1. Y2Si3O3N4 melilite: DFT (PBEsol) formation enthalpy -2.19 eV per atom
2. Ba24RuV7O40 [I-4m2, tetragonal]: r2SCAN+U formation enthalpy -2.87 eV per atom
3. NdMgNi4H4 [Pmn2_1, orthorhombic]: DFT (r2SCAN) formation enthalpy -0.29 eV per atom
4. Cu4HfTe4 [I-42m, tetragonal]: DFT (r2SCAN) formation enthalpy -0.36 eV per atom
5. Fe5Ga3Ge2 [P4/mmm]: DFT (r2SCAN) formation enthalpy 0.08 eV per atom
6. TiTe3 [P2_1/m, monoclinic]: rev-vdW-DF2 formation enthalpy -0.51 eV per atom
7. Ti2Ge3 [Cmce, orthorhombic]: DFT (r2SCAN) formation enthalpy -0.41 eV per atom
8. Nb5Sn [Cmmm, orthorhombic]: DFT (r2SCAN) formation enthalpy -0.12 eV per atom
9. Y3GaO6 [P-1], no spin: DFT (r2SCAN) formation enthalpy -3.33 eV per atom
10. ordered Ga0.5Al0.5As0.5P0.5 [I2_12_12_1, orthorhombic]: r2SCAN+rVV10 formation enthalpy -0.56 eV per atom
11. Bi2AlS4Br [C2/m, monoclinic]: r2SCAN+D4 formation enthalpy -0.76 eV per atom
12. TeO2 [P4_32_12, tetragonal]: r2SCAN+rVV10 formation enthalpy -1.14 eV per atom [experimental value: formation enthalpy = -77.1 kcal/mol (298 K)]
13. LiCdBO3 [P-1, triclinic]: HSE06+D3 formation enthalpy -2.07 eV per atom
14. Sr2Pt3Ga5 [Ibam]: DFT (r2SCAN) formation enthalpy -0.86 eV per atom
15. GeAs4Te7 [P-3m1]: r2SCAN+D4 formation enthalpy 0.01 eV per atom
16. Cu2ZnSnTe2Se2 [C2]: r2SCANh formation enthalpy -0.41 eV per atom
17. InGaSnO5 [Pnma, orthorhombic]: DFT (r2SCAN) formation enthalpy -1.84 eV per atom
18. CoAl4 [Cmmm, orthorhombic]: MS2 formation enthalpy -0.19 eV per atom [experimental value: CoAl4 (γ): formation enthalpy = -161 kJ/mol, or -0.334 eV/atom]
19. NbNi2B2 [I4/mmm]: DFT (r2SCAN) formation enthalpy -0.55 eV per atom
20. Fe47NiGe16 [I4/mmm]: DFT (r2SCAN) formation enthalpy -0.07 eV per atom
21. CaMn2F6 [P-31m, trigonal]: DFT (r2SCAN) formation enthalpy -3.30 eV per atom
22. Ti6Sn2N [P-3m1, trigonal]: DFT (r2SCAN) formation enthalpy -0.77 eV per atom
23. příbramite (CuSbSe2): r2SCAN+D4 formation enthalpy -0.25 eV per atom [experimental value: formation enthalpy = -98.4 kJ/mol (at 298 K, by electromotive force measurements)]
24. LiSr4B3N6 [Im-3m]: DFT (r2SCAN) formation enthalpy -1.29 eV per atom
25. Ti6Ga2C [P-3m1, trigonal]: DFT (r2SCAN) formation enthalpy -0.53 eV per atom
26. Y3GaN2 [P63/mmc]: DFT (LDA) formation enthalpy -1.53 eV per atom
27. NdCo2Ga3 [Cmcm, orthorhombic]: DFT (r2SCAN) formation enthalpy -0.43 eV per atom
28. CaLa3Fe4O12 [Pm, monoclinic]: DFT (r2SCAN) formation enthalpy -2.65 eV per atom
29. PrHfSbO6 [P312, trigonal]: DFT (r2SCAN) formation enthalpy -2.91 eV per atom
30. Lu6In5BO18 [Cm]: r2SCANh formation enthalpy -2.83 eV per atom
31. NbAl2 [P6_3/mmc, hexagonal]: DFT (r2SCAN) formation enthalpy -0.36 eV per atom
32. C15 CaPt2 [Fd-3m, cubic]: DFT (PBEsol) formation enthalpy -0.92 eV per atom